At the hybrid DFT (HSE06) level, an atomically thin sheet of orthorhombic VOCl in Pmmn (layer number N = 1) shows a largest spin moment on one atom of 1.879 μB. At the DFT (r2SCAN) level, rhombohedral Na<sub>2</sub>PbMnCl<sub>6</sub> in R3 shows a largest spin moment on one atom of 4.569 μB. At the hybrid DFT (HSE06) level, orthorhombic CsUAuSe<sub>3</sub> in Cmcm shows a largest spin moment on one atom of 1.951 μB. Experiment gives NiWO4 (P2/c) an ordered moment of 2.25 μB (single crystal, for Ni, single-crystal neutron diffraction). According to GAM, NiWO4 in P2/c (remark: not the ground state) has a largest spin moment on one atom of 1.548 μB. At the HSE12 level, the (001) alpha-Gd<sub>2</sub>S<sub>3</sub> surface (7.5 Å slab) shows a largest spin moment on one atom of 7.016 μB. According to DFT (r2SCAN), a neutral vacant Sb site (Vac<sub>Sb</sub>) (4-fold site) in orthorhombic K<sub>2</sub>NaInSb<sub>2</sub> in Cmce (24-atom simulation cell) has a largest spin moment on one atom of 0.114 μB. According to HLE16, a neutral Sn-on-Sb antisite defect (Sn<sub>Sb</sub>) in monoclinic Cd<sub>2</sub>Sn<sub>2</sub>As<sub>3</sub>Sb in C2 (32-atom simulation cell) has a largest spin moment on one atom of 0.352 μB. At the rMS-RPBEl level, rhombohedral RbCrF<sub>6</sub> in R-3 shows a largest spin moment on one atom of 0.976 μB. At the TASK level, monoclinic CsFe<sub>2</sub>S<sub>3</sub> in C2/m shows a largest spin moment on one atom of 3.027 μB. At the DFT (r2SCAN) level, Mo substituting for Nb in GaNbO4 in I-4 (1 in 4) (remark: doubtful: two programs disagree under PBEsol) shows a largest spin moment on one atom of 0.723 μB. At the HISS level, the (100) tetragonal BaLaFeO<sub>4</sub> surface in I4mm (3.8 Å slab) shows a largest spin moment on one atom of 3.964 μB. At the hybrid DFT (HSE06) level, monoclinic MnFeCo<sub>2</sub>Ni<sub>6</sub> in P2<sub>1</sub>/m shows a largest spin moment on one atom of 3.922 μB. At the BEEF-vdW level, the (100) surface of Mg3MnO4 in I4/mmm (4.3 Å film) (remark: not the ground state) shows a largest spin moment on one atom of 4.428 μB. According to optB88-vdW, trigonal MnS<sub>2</sub>O<sub>6</sub>F<sub>2</sub> in P-3 has a largest spin moment on one atom of 4.518 μB. At the DFT (r2SCAN) level, the (10-10) rhombohedral NiGaF<sub>6</sub> surface in R-3 (5.6 Å slab) shows a largest spin moment on one atom of 2.079 μB. According to DFT (r2SCAN), a Li substitutional on Mn (Li<sub>Mn</sub>) in tetragonal CsMnAs in P4/nmm (substitution level 1/8) has a largest spin moment on one atom of 4.176 μB. According to DFT (r2SCAN), kieserite-type H<sub>2</sub>MnSeO<sub>5</sub> (remark: not the ground state) has a largest spin moment on one atom of 4.364 μB. According to r2SCAN+rVV10, a Ta substitutional on Cu (Ta<sub>Cu</sub>) in 2H-CuAlO<sub>2</sub> (dopant: Ta, 25%) (remark: doubtful: differences from other cells or methods may come from unequal k-meshes, smearings or other settings) has a largest spin moment on one atom of 0.151 μB. At the TM level, the (010) monoclinic Cr<sub>2</sub>Ag<sub>2</sub>SbS<sub>6</sub> surface in C2/m (10.7 Å slab) shows a largest spin moment on one atom of 2.754 μB. At the DFT (r2SCAN) level, a Pt substitutional on Zn (Pt<sub>Zn</sub>) in chalcopyrite ZnSiP<sub>2</sub> in I-42d (dopant: Pt, 25%) shows a largest spin moment on one atom of 0.000 μB. According to rVV10, B substituting for Se (site 1 of 2) in GaSe in P-6m2 (1 in 16) has a largest spin moment on one atom of 0.073 μB. According to DFT (r2SCAN), Ba3Mn2CoO9 in R3m has a largest spin moment on one atom of 2.553 μB. At the HISS level, the (110) surface of Y2V2O7 in C2/m (5.3 Å film) shows a largest spin moment on one atom of 0.805 μB. In the lab, TbTaO4 (C2/c) shows an ordered moment of 7.5 μB (monoclinic fergusonite (M), for Tb, 1.5 K, powder neutron diffraction). At the DFT (r2SCAN) level, TbTaO4 in C2/c shows a largest spin moment on one atom of 5.904 μB. At the hybrid DFT (HSE06) level, an atomically thin sheet of rhombohedral CrSiTe<sub>3</sub> in R-3 (2-layer) shows a largest spin moment on one atom of 3.429 μB. At the DFT-PBEsol level, the (11-20) rhombohedral LiTbSe<sub>2</sub> surface in R-3m (8.1 Å slab) shows a largest spin moment on one atom of 5.870 μB. According to HISS, tetragonal UGeO<sub>4</sub> in I4<sub>1</sub>/a has a largest spin moment on one atom of 1.706 μB. In experiments on NiCl2 (R-3m), the ordered moment is 2.11 μB (for Ni). At the r2SCAN+rVV10 level, hexagonal NiCl<sub>2</sub> in P6<sub>3</sub>mc shows a largest spin moment on one atom of 1.594 μB. At the HSE12 level, VOF in P41212 shows a largest spin moment on one atom of 1.647 μB. According to MS0, the (110) surface of TiAu2Al in P4/mmm (4.3 Å film) has a largest spin moment on one atom of 1.046 μB. At the r2SCAN+rVV10 level, monoclinic Pb<sub>2</sub>RuBiO<sub>6</sub> in P2<sub>1</sub>/c (remark: not the ground state) shows a largest spin moment on one atom of 1.708 μB. At the DFT-PBEsol level, tetragonal Lu<sub>2</sub>MnSe<sub>4</sub> in I4<sub>1</sub>/amd shows a largest spin moment on one atom of 4.253 μB.